When PbS (Fm-3m) is measured, the highest zone-centre phonon is 65 cm⁻¹ (at 300 K). According to r2SCAN, B1 PbS (remark: without LO-TO splitting) has a highest zone-center phonon of 63 cm-1.